First-principles data

(210)-oriented Co1 Pd1 Zr4 surface (space group P4/mcc), spin-unpolarized
functional: r²SCAN
E_surf: 1.8 J m-2

4H-carborundum
functional: HSE06 with spin-orbit coupling where it matters, over all directions
electron band mass: 0.36 mₑ
experimental value: electron mass 0.36 m_e (4H, 300 K)

I8 Na2 Sn3 (space group C2/m)
functional: r2SCAN+rVV10
formation energy per atom: -0.8 eV atom⁻¹

Au1 Ge1 Sc1 (space group P6₃mc)
functional: r2SCAN+rVV10
G-modulus: 53 GPa
elastic modulus (E): 138 GPa

SrPbCl2F2 (space group P4mm)
functional: HSEsol
magnetic moment: 0.0 μB per atom

Ag8 Bi1 Rh7 S16 (space group Cm)
functional: HSEsol
volume: 19 Å³ per atom

Co1 Cu1 Ge2 Zr2 (space group P3m1)
functional: r²SCAN
remark: −2.59 eV and −2.41 eV on other faces
adsorption energy E_ads of F at the r2SCAN level: -2.905 eV

Bi6 Mo1 O12 (space group R3̄)
functional: DD-r2SCANH with spin-orbit coupling
Eg^dir − Eg (DD-r2SCANH): 0.34 eV

Sr(C₃HO₄N₄)₂·4H₂O (space group C2/c)
functional: r2SCAN+rVV10
bulk modulus K: 30 GPa

silver indium ditelluride (space group I4̄2d), neutral tellurium vacancy, tellurium-rich environment
functional: r2SCAN+rVV10
E_f: 2.1 eV

Cu1 In5 Se8 (space group P4̄2m)
functional: r2SCAN+rVV10
magnetic moment: 0.0 μB per atom

HfMo2 (space group Fd-3m)
functional: r²SCAN
volume: 18 Å³ per atom
experimental value: volume 17.93 Å³/atom (diffraction)

chalcopyrite CdSiAs2 (space group I-42d), start: r²SCAN
functional: G₀W₀@r2SCAN
G0W0-corrected r2SCAN minimum direct band gap: 1.49 eV
direct QP gap minus fundamental QP gap (G_0W_0 from r2SCAN): 0.00 eV
experimental value: band gap 1.6 eV (chalcopyrite, 298 K)

PbLa2Br2 (space group P-3m1)
functional: r2SCAN+rVV10
volume: 35 Å³ per atom

cubic barium metastannate, ion: Cu, by: interstitial, directions: 1
functional: a search for hops corrected in HSE06 (with a learned potential, which alone relaxed some or all structures)
copper interstitial migration energy along the most favorable pathway (HSE06): 1.613 eV

C1 Ga1 Zr2 (space group P6₃/mmc), nitrogen at an interstitial site
functional: r²SCAN
N binding energy (one added atom): 0.87 eV
change in cell volume induced by one extra nitrogen atom: 7.6 Å3
net cell magnetic moment change ΔM for one added N atom: 0.00 Bohr magnetons

Ga4 O8 Si1 (space group C2/m)
functional: r²SCAN
magnetic moment: 0.0 μB per atom

In1 Lu1 O3 (space group P6₃cm)
functional: r²SCAN
optical dielectric constant calculated with r2SCAN: 4.17

C2 Ga1 Nb4 (space group Cmcm)
functional: r²SCAN
crystal elongation from the Wulff construction: 1.05
equilibrium morphology flatness: 1.05
fraction of the Wulff shape covered by the predominant {hkl} family: 48 %
average surface energy γ_avg of the Wulff particle: 2.31 J m-2
E_form (5 nm NP): -0.330 eV atom⁻¹
sphericity (Wulff construction): 0.91

K1 Mg1 Sb1 (space group P6₃/mmc)
functional: r2SCAN+rVV10
volume: 34 Å³ per atom
experimental value: K1 Mg1 Sb1 (P4/nmm): volume 31.65 Å³/atom (diffraction)

AuPb (space group P63/mmc)
functional: r²SCAN
magnetic moment: 0.0 μB per atom

(100)-oriented Pt2 Si1 Tm1 surface (space group Pnma)
functional: r²SCAN
workfunction: 3.0 eV

(114)-oriented Ca1 Sn4 Te5 surface (space group I4/mmm)
functional: r2SCAN+rVV10
E_surf: 0.4 J m-2

NaAg23S8F8 (space group P1)
functional: r²SCAN
volume: 18 Å³ per atom